We ran PBE+D4 on Ga2 N1 P1 in P3m1 (-1.5% biaxial strain in the (0001) plane) and found that its calculated band gap is 0.00 eV.
In experiments on ZnSe (P63mc), the band gap is 2.8 eV (wurtzite). When wurtzite zinc selenide in P6<sub>3</sub>mc is calculated with GW (G0W0@PBE), the calculated band gap is 2.14 eV.
We ran DFT (PBEsol) on Hg1 Sn3 in P6<sub>3</sub>/mmc and found that its calculated band gap is 0.00 eV.
Measurements on unstrained NbP (non-centrosymmetric tetragonal, I41md) find a band gap of 0 eV (metallic, no gap). When niobium phosphide (NbP) in I4<sub>1</sub>md (+3% biaxial strain in the (001) plane, other dimensions held) is calculated with DFT (PBE), the calculated band gap is 0.00 eV.
We ran DFT (PBE) on sodium cuprate(III) (NaCuO<sub>2</sub>) in P4/mmm and found that its calculated band gap is 0.00 eV.
When W2SSe3 in P3m1 is calculated with r2SCAN+rVV10, the calculated band gap is 1.08 eV.
We ran revPBE on Co1 Ni1 Si1 in F-43m (on the lattice of PtNiSi) and found that its calculated band gap is 0.00 eV.
We ran MS2 on Ba3Al2Pb2 in Immm (on the lattice of Ba3Al2Sn2) and found that its calculated band gap is 0.00 eV.